First-principles data

LiMgSb in P4/nmm | PET-OMat-S (machine-learned potential) | frequency of the lowest Γ-point optical mode (negative values denote imaginary frequencies) 47.70 cm⁻¹
LaH2 in Fm-3m, on the lattice of LuH2 | r2SCAN | frequency of the lowest Γ-point optical mode (negative values denote imaginary frequencies) 1223 cm⁻¹
Ba2GaTaO6 in P4/mmm, -1.2% biaxial strain in the (100) plane | r2SCAN | frequency of the lowest Γ-point optical mode (negative values denote imaginary frequencies) 50.44 cm⁻¹
CsLaS2 in R-3m, (0001) in-plane biaxial strain of +3% | PBE | frequency of the lowest Γ-point optical mode (negative values denote imaginary frequencies) 53.63 cm⁻¹
Hg2SeTe in R3m | LDA | frequency of the lowest Γ-point optical mode (negative values denote imaginary frequencies) 19.65 cm⁻¹
Zn2BiBr in R-3m | MACE-MPA-0 (machine-learned potential) (remark: doubtful: it relaxed to a cell whose proportions differ from the given one's by over 8%) | frequency of the lowest Γ-point optical mode (negative values denote imaginary frequencies) -37.24 cm⁻¹
Ta4VN5 in P-6m2 | PET-OMat-S (machine-learned potential) | frequency of the lowest Γ-point optical mode (negative values denote imaginary frequencies) 74.41 cm⁻¹
zinc-blende cadmium sulfide in F-43m, (001) in-plane biaxial strain of +1% | PBE | frequency of the lowest Γ-point optical mode (negative values denote imaginary frequencies) 210.9 cm⁻¹
Co6PtNi in P-6m2 | SevenNet-l3i5 (machine-learned potential) | frequency of the lowest Γ-point optical mode (negative values denote imaginary frequencies) 44.96 cm⁻¹
InScNP in P3m1 | PET-OMat-S (machine-learned potential) | frequency of the lowest Γ-point optical mode (negative values denote imaginary frequencies) 90.59 cm⁻¹
Na2MgSn in P6_3/mmc, (0001) in-plane biaxial strain of +1.5% | PBEsol | frequency of the lowest Γ-point optical mode (negative values denote imaginary frequencies) 47.54 cm⁻¹
GaS (gallium(II) sulfide) in R-3m, -1% uniaxial deformation along [1-100] | PET-MAD-S 1.6+D3(BJ) (machine-learned potential) | frequency of the lowest Γ-point optical mode (negative values denote imaginary frequencies) 75.23 cm⁻¹
cubic SrTiO3 in Pm-3m, -1.6% biaxial strain in the (001) plane | LDA | frequency of the lowest Γ-point optical mode (negative values denote imaginary frequencies) -119.7 cm⁻¹ | mean high-frequency relative permittivity 6.356; vs measured: unstrained SrTiO3 (cubic perovskite, Pm-3m): electronic permittivity = 5.1 (single crystal, ellipsometry)
KLaSn2O6 in P4/mmm | SevenNet-l3i5 (machine-learned potential) | frequency of the lowest Γ-point optical mode (negative values denote imaginary frequencies) 38.63 cm⁻¹
InGaPSb in Pmm2 | PBEsol | frequency of the lowest Γ-point optical mode (negative values denote imaginary frequencies) 50.53 cm⁻¹
Sr2TiSnO6 in I4/m, +0.8% uniaxial strain along [100] | MACE-MPA-0 (machine-learned potential) | frequency of the lowest Γ-point optical mode (negative values denote imaginary frequencies) -56.99 cm⁻¹
Ge3Si in R3m, (11-20) in-plane biaxial strain of +2.4% | Tersoff (force field) | frequency of the lowest Γ-point optical mode (negative values denote imaginary frequencies) 119.3 cm⁻¹
rock-salt CaTe in Fm-3m, -1% uniaxial strain along [001] | PET-MAD-S 1.6 (machine-learned potential) | frequency of the lowest Γ-point optical mode (negative values denote imaginary frequencies) 155.0 cm⁻¹
MoRh in R-3m, (0001) in-plane biaxial strain of +1% | PBEsol | frequency of the lowest Γ-point optical mode (negative values denote imaginary frequencies) 112.2 cm⁻¹
HfMoN2 in P-6m2 | PET-OMAD-S (machine-learned potential) | frequency of the lowest Γ-point optical mode (negative values denote imaginary frequencies) 124.5 cm⁻¹
CuZn3O4 in Pm | MACE-MPA-0 (machine-learned potential) | frequency of the lowest Γ-point optical mode (negative values denote imaginary frequencies) 73.17 cm⁻¹
MgCd4S3Se2 in Cm | SevenNet-0 (machine-learned potential) | frequency of the lowest Γ-point optical mode (negative values denote imaginary frequencies) 41.91 cm⁻¹
TiMoAl6 in P4/mmm | PBEsol | frequency of the lowest Γ-point optical mode (negative values denote imaginary frequencies) 149.9 cm⁻¹
w-boron nitride, (10-10) in-plane biaxial strain of +1% | PET-OMat-S (machine-learned potential) | frequency of the lowest Γ-point optical mode (negative values denote imaginary frequencies) 454.1 cm⁻¹
Ca4CSeI2 in C2/m | MACE-MPA-0 (machine-learned potential) | frequency of the lowest Γ-point optical mode (negative values denote imaginary frequencies) 59.15 cm⁻¹
LiPSe2 in P4/mmm | PBE | frequency of the lowest Γ-point optical mode (negative values denote imaginary frequencies) -354.8 cm⁻¹
GeSb2S4 in I-4m2 | PET-MAD-S 1.6 (machine-learned potential) | frequency of the lowest Γ-point optical mode (negative values denote imaginary frequencies) -196.2 cm⁻¹
Sc3SbSe3Te3 in Pm | r2SCAN+rVV10 | frequency of the lowest Γ-point optical mode (negative values denote imaginary frequencies) 55.15 cm⁻¹
Ba2AgSb in Fm-3m, (001) in-plane biaxial strain of +3% | PBE+D3 (remark: doubtful) | frequency of the lowest Γ-point optical mode (negative values denote imaginary frequencies) 61.80 cm⁻¹
Ga3BP3Sb in Pmm2 | LDA | frequency of the lowest Γ-point optical mode (negative values denote imaginary frequencies) 21.38 cm⁻¹
Au2AlSn in P-6m2, -2.25% uniaxial deformation along [0001] | PET-OMat-S (machine-learned potential) | frequency of the lowest Γ-point optical mode (negative values denote imaginary frequencies) 36.30 cm⁻¹
Al3BAs4 in P-43m | PBE | frequency of the lowest Γ-point optical mode (negative values denote imaginary frequencies) 104.3 cm⁻¹